Calculations on Cu2Ru2O5 [P1] with r2SCAN meta-GGA yield a density of 6.89 g/cm³, an energy above competing phases of 54 meV/atom, a cohesive energy of 4.76 eV/atom and a states at Fermi level of 0.28 per eV per atom.
Calculations on rhombohedral samarium orthoferrite [R3c] with r2SCAN meta-GGA yield a density of 7.25 g/cm³ and an energy above competing phases of 38 meV/atom. In experiments on SmFeO3 (Pnma), the density is 7.239 g/cm³ (single crystal, X-ray density, X-ray diffraction).
With r2SCAN+U+rVV10, we obtain for rhombohedral ZnMn2MoO6 [R3] a net moment of 0.0 μB/atom.
With r2SCAN meta-GGA, we obtain for Y4Co18NiOs [Imm2] a net moment of 1.3 μB/atom.
With HSE06 hybrid DFT, we obtain for monoclinic CuFe5O8 [P2/c] a largest atomic moment of 3.99 μB, a magnetisation of 0.00 T and a lead of parallel spins over the best other order of -184 meV per magnetic atom. Measurements on Cu0.5Fe2.5O4 (alloy, Fd-3m) find a saturation moment per atom of 0.7 μB (saturation magnetization at 10 K).
Calculations on trigonal NiCo3S4 [P-3m1] with r2SCAN+rVV10 yield a density of 5.39 g/cm³, an energy above competing phases of 27 meV/atom, a cohesive energy of 4.50 eV/atom and a states at Fermi level of 0.38 per eV per atom.
Calculations on tetragonal HfZr2N4 [I-42d] with r2SCAN meta-GGA yield an energy of formation of -1.8 eV/atom.
Calculations on trigonal ScAlNb2Te6 [P-3m1] with r2SCAN+rVV10 yield a theoretical band gap of 0.3 eV.
Calculations on L12 Co3Pt(1 1 1) surface with r2SCAN meta-GGA yield a surface energy of 2.1 J/m2.
With r2SCAN meta-GGA, we obtain for cubic W26Ge [Im-3m] a density of 18.82 g/cm³, a cohesive energy of 7.78 eV/atom and a states at Fermi level of 0.348 per eV per atom.
Calculations on hexagonal copper thiocyanate [P63mc] with r2SCAN meta-GGA yield a shear modulus of 16 GPa and a Young's modulus of 45 GPa.
With r2SCAN meta-GGA, we obtain for Na2W4O13 [P-1] an energy of formation of -2.3 eV/atom.